First-principles data

Calculations on RbClF₂ in I4/mcm with DFT-HSE06 yield a calculated Eg (direct) of 5.24 eV.
With DFT-r2SCAN, we obtain for NiWN₂ in P6₃/mmc (no spin) a volume of 9.3 Å^3/atom.
Calculations on CeAl₄ in I4/mmm with DFT-r2SCAN yield a max. atomic moment of 0.97 μB, a spontaneous magnetization of 0.12 T and a modulus of the electron spin polarization P(EF) of 32 %.
Calculations on Mg₂Ni₂₀B₇ in Fm3̄m with DFT-PBEsol yield a density ρ of 7.76 g/cm3 and a Fermi-level density of states of 0.28 per eV per atom.
With DFT-HSE06, we obtain for CsSO₃F in Cc a magnetic moment per atom of 0.00 μB per atom.
Calculations on SrCaPb in Pnma (start: HSE06) with G₀W₀@HSE06 yield a min. Eg^dir (G0W0, HSE06 start) of 0.80 eV and an Eg^dir − Eg (HSE06+G0W0) of 0.00 eV.
Experiment gives ZnMoO4 (P-1) a density of 4.34 g/cm³. Calculations on ZnMoO4 in P3121 with r2SCAN+D4 yield a density ρ of 3.60 g/cm3 and an E_hull (compound itself excluded from the hull) of 64 meV/atom.
With DFT-r2SCAN, we obtain for TlPbLaSe₆ in I4cm an average sound velocity vm of 1.79 km s⁻¹, a maximum speed of sound in any direction of 3.77 km s⁻¹, a min. single-crystal sound speed (all directions) of 1.30 km s⁻¹, a polycrystalline acoustic impedance of 20.2 MRayl and a minimum lattice thermal conductivity at 300 K (Cahill model) of 0.37 W/m-K.
Experimentally, Mn3Si (Fm-3m) has a volume of 11.67 Å³/atom (diffraction). With DFT-r2SCAN, we obtain for Mn₃Si in Pm3̄n (no spin) a volume of 10.6 Å^3/atom.
With HSEsol, we obtain for AgTe₃ in Im3̄m a heat of formation of -0.04 eV atom⁻¹.
Calculations on ZnIn₂Te₂Se₂ in C2 with DFT-r2SCAN yield a magnetic moment per atom of 0.00 μB per atom.
Calculations on NiCr2S2Cl4 in C2/m with r2SCAN+rVV10 yield a magnetic moment per atom of 0.00 μB per atom.
Calculations on Cs₂TlFeCl₆ in Fm3̄m with r2SCAN+rVV10 yield a max. atomic moment of 3.95 μB, a spontaneous magnetization of 0.00 T and an energy change from FM to the most stable non-FM ordering of -37.8 meV per magnetic atom.
With DD-r2SCANH with spin-orbit coupling, we obtain for Sr₂PbTiO₆ in P2₁/c a DD-r²SCANH direct–fundamental gap difference Eg,dir − Eg of 0.22 eV.
Calculations on ScTiBeSi₂ in Cmcm with DFT-r2SCAN yield a shear elastic modulus of 90 GPa and a modulus of elasticity of 217 GPa.
With r2SCAN+U, we obtain for Mg₂Fe₃CrO₈ in R3̄m a heat of formation of -2.21 eV atom⁻¹.